Simulation summary

Compound; Symmetry; Case; Functional; Remark; Result; lab value
MgZn2N2; P-3m1; -; PBE; -; average volume per atom 11.3 Å³/atom; -
BaHfO2S; P4/mmm; -; PBE; doubtful: it includes the strain energy of another functional's geometry; ΔH_f -2.83 eV atom⁻¹; -
monoclinic indium(II) selenide; -; -; r2SCAN+rVV10; -; theoretical band gap 0.88 eV; InSe (rhombohedral, R3m): band gap 1.32 eV (indirect)
YMg₃Si₂; P6/mmm; -; PET-OMat-S (machine-learned potential); -; minimum optical phonon frequency ω_min at the Γ point (imaginary modes negative) 57.09 1/cm; -
Ti₂TaAl₃; Pmmm; +3% biaxial strain in the (100) plane; PBE; -; theoretical band gap 0.00 eV; -
TiPdGe; P-62m; -3% uniaxial strain along [11-20]; PBEsol; -; average volume per atom 15.1 Å³/atom; unstrained TiPdGe (P-62m): volume 15.52 Å³/atom (293 K, diffraction)
HgCrO₃; P4/mbm; -; PBE+U; -; maximum local spin moment 2.650 μB; -
HfTi₃N₄; P4/mmm; +1% biaxial strain in the (001) plane, other dimensions held; PBE; -; "near-Fermi-level density of states (DOS, window half-width ≈ 0.2 eV) 0.436 states/eV per atom; elastic strain energy 4.029 meV atom⁻¹; mean biaxial stress (tension positive) 6.472 GPa"; -
Mn₂CoPd; P4/mmm; -; PW91; doubtful; net spin moment 2.28 Bohr magnetons per atom; -
anhydrous lithium hydroxide; P4/nmm; +2% biaxial strain in the (001) plane; LDA; -; average electron effective mass 0.66 m_0; -
MoNbAl₄; P2; -; PBE; -; "mass per unit volume 5.066 g/cc; mean NN distance 2.658 Å; a 4.941 Å; cell length b 6.921 Å; unit-cell parameter c 8.535 Å; lattice angle β of the conventional cell 90.02 deg"; -
K₂TaNbO₆; Pm; -; PBE; -; theoretical band gap 1.96 eV; KTa0.5Nb0.5O3 (alloy): band gap 3.6 eV
Al₃P₂As; Imm2; +1.6% biaxial strain in the (001) plane; LDA; -; "maximum first-shell P–neighbour separation r_max 2.379 Å; strain perpendicular to the (001) plane -1.694 %"; -
Ti₃SiSe₈; C2/m; -2.4% biaxial strain in the (100) plane; PET-OMat-S (machine-learned potential); -; average volume per atom 21.3 Å³/atom; -
TaCSi; P3₂12; -; r²SCAN; -; average volume per atom 12.0 Å³/atom; -
Zr3C2; P63/mmc; on the lattice of Ta3C2; PBE; -; near-Fermi-level density of states (DOS, window half-width ≈ 0.2 eV) 0.154 states/eV per atom; -